Calculated properties

| Compound | Symmetry | Case | experiment | Functional | Remark | Result |
|---|---|---|---|---|---|---|
| Ca2CdTeO6 | R3, #146 | - | - | PBEsol | - | static εr 12.9 |
| SnTe | R-3m | on the lattice of PtTe | - | r²SCAN+rVV10 | without LO-TO splitting | top zone-centre optical mode 202 cm^-1 |
| MoVS2Se2 | P3m1 | - | - | rVV10 | - | calculated Eg 0.00 eV |
| Al3B2NAs4 | R3m | - | - | HSE06 | - | calculated Eg 0.00 eV |
| BaPbCdO2Cl2 | Cm, #8 | - | - | WC | doubtful: it includes the strain energy of another functional's geometry | formation enthalpy -1.71 eV per atom |
| SrNiSeO6 | P312 | - | - | SG4 | - | lowest zone-centre optic mode frequency (negative when imaginary) 122.5 cm^-1 |
| VAu5 | P2/m, #10 | - | - | PBEsol | - | near-Fermi-level density of states (DOS, window half-width ≈ 0.4 eV) 0.693 states/eV per atom; arithmetic mean of the Voigt and Reuss shear moduli 36.52 GPa; Hill-averaged Young's modulus 102.1 GPa; largest local magnetic moment (spin contribution) 2.333 μ_B; Poisson's ratio (Voigt–Reuss–Hill average) 0.398; longitudinal wave velocity of the polycrystalline aggregate 3.538 km/s |
| InGaAlP3 | Cc, #9 | - | - | PBEsol | - | B0 79 GPa |
| KInSi | P-6m2 | - | - | PBEsol | - | average volume per atom 30.9 Å^3/atom |
| tetragonal BaO2 | I4/mmm, #139 | +4.5% [001]/[110] shear strain | unstrained BaO2 (I4/mmm): highest zone-centre phonon = 843 cm⁻¹ (powder, Raman) | r²SCAN | without LO-TO splitting | top zone-centre optical mode 911 cm^-1 |
| ordered In0.2Al0.8As0.8Sb0.2 | Imm2, #44 | - | - | LDA | - | calculated direct band gap 0.866 eV |
| RhPb2 | Fm-3m, #225 | - | - | HSE06 | - | lowest zone-centre optic mode frequency (negative when imaginary) 101.5 cm^-1 |
| Mg3V2O8 | Cmce | - | - | r²SCAN | - | lowest zone-centre optic mode frequency (negative when imaginary) 143.8 cm^-1; average high-frequency dielectric constant 3.559; static refractive index n(0) averaged over directions 1.886 |
| NaCaScF6 | P3, #143 | - | - | PBEsol | - | average volume per atom 11.1 Å^3/atom |
| ordered Si0.25Ge0.75SSe | Imm2, #44 | - | - | r²SCAN+D3(BJ) | - | max. Γ phonon freq. (computed cell) 536.9 cm^-1; mixing energy relative to SiSSe and GeSSe in the Cmmm structure 1.638 meV per atom |
| IrPd5As | P4/mmm, #123 | - | - | PBEsol | - | calculated Eg 0.00 eV |
| VNbMoP3 | R3 | - | - | optB86b-vdW | - | near-Fermi-level density of states (DOS, window half-width ≈ 0.4 eV) 0.480 states/eV per atom |
| BaAuIn3 | I4mm, #107 | - | - | optB86b-vdW | - | near-Fermi-level density of states (DOS, window half-width ≈ 0.2 eV) 0.405 states/eV per atom |
| Tl2AsF5 | I4mm, #107 | - | - | PBEsol | - | average volume per atom 18.9 Å^3/atom |
| CsI2 | C2/m, #12 | - | - | r²SCAN | without LO-TO splitting | top zone-centre optical mode 155 cm^-1 |
| ThOsH6 | R-3m, #166 | +3% equibiaxial strain in (10-10) | - | r²SCAN | - | static εr 64.9 |
| ordered Cs0.25Rb0.25K0.5I | P2/m, #10 | - | - | BEEF-vdW | - | average volume per atom 52.7 Å^3/atom |
| Pb2AlTaO6 | P4/mmm, #123 | - | - | PBEsol | - | θD^el 481.8 K |
| KGaSiSeS3 | P1, #1 | - | - | r²SCAN | - | lowest zone-centre optic mode frequency (negative when imaginary) 53.71 cm^-1 |